When ScNiC2 (P4/nmm) is calculated with vdW-DF3-opt1, the volume is 10.0 Å3/atom.

We ran DFT (LDA) on Br (Cmce) (at 4 GPa) and found that its volume is 23.9 Å3/atom. In the lab, Br (Cmce) at ambient pressure shows a volume of 33.99 Å³/atom (250 K, diffraction).

We ran r²SCAN+D3(BJ) on hexagonal ZIS (P-3m1) and found that its volume is 23.1 Å3/atom. When it is measured, the volume is 22.63 Å³/atom (diffraction).

We ran DFT (r2SCAN) on PdCo2PtGe2 (Amm2) (under 1.5 GPa pressure) and found that its volume is 13.8 Å3/atom.

We ran DFT (PBEsol) on LaV2 (P6/mmm) (remark: not the ground state; doubtful) and found that its volume is 19.8 Å3/atom.

When ZnSn2Se3 (Immm) is calculated with DFT (PBEsol), the volume is 23.7 Å3/atom.

We ran DFT (PBEsol) on Cs2Ag2ZrSe4 (C222) (C222 order with 50% unlike pairs) and found that its volume is 29.7 Å3/atom.

We ran r²SCAN+D3(BJ) on Ga2B3N4As (Imm2) and found that its volume is 10.3 Å3/atom.

When Ti2VRuN4 (P-6m2) is calculated with r²SCAN+D3(BJ)-ATM, the volume is 9.4 Å3/atom.

When LuNb2Al4 (I4/mmm) is calculated with DFT (PBEsol), the volume is 17.9 Å3/atom.

We ran DFT (PBEsol) on Cu5AgP (P4/mmm) and found that its volume is 13.1 Å3/atom.

We ran DFT (r2SCAN) on Nb3MoRu2 (P4/mmm) (ε_[001] = +1.5%, uniaxial) and found that its volume is 16.2 Å3/atom.

When KMgBiCl6 (P312) (at 3 GPa) is calculated with rSCAN, the volume is 26.3 Å3/atom.

When MnF6 (R-3) is calculated with r²SCAN+D3(BJ), the volume is 12.0 Å3/atom.

When TaNb2Co2Al7 (Cm) (ε_[010] = +0.75%, uniaxial) is calculated with DFT (r2SCAN), the volume is 14.9 Å3/atom.

We ran DFT (PBEsol) on Co3Zn2Ga (P-3m1) and found that its volume is 11.3 Å3/atom.

When InSnSe (R-3m) is calculated with r²SCAN+D3(BJ), the volume is 31.7 Å3/atom.

We ran DFT (PBEsol) on Pb2Sn4MgCdTe8 (Fmmm) and found that its volume is 30.5 Å3/atom.

When Cs2K2ZnBi2 (R-3m) is calculated with DFT (PBEsol), the volume is 47.4 Å3/atom.

We ran PET-OMat-S (machine-learned potential) on Ir2NiCuAl2 (P4mm) and found that its volume is 13.0 Å3/atom.

When KYNb2O6 (I-42m) is calculated with DFT (r2SCAN), the volume is 12.6 Å3/atom.

We ran DFT (r2SCAN) on Sr2Ca2AsBiO (I4mm) ((110) biaxial strain, ε = -1.5%) and found that its volume is 26.2 Å3/atom.

We ran CHGNet 0.3.0 (machine-learned potential) on TiMnFePt (Pmmm) (ε_[001] = +2.4%, uniaxial) and found that its volume is 13.8 Å3/atom.

We ran MACE-MPA-0 (machine-learned potential) on BaZn7O8 (P3m1) and found that its volume is 13.9 Å3/atom.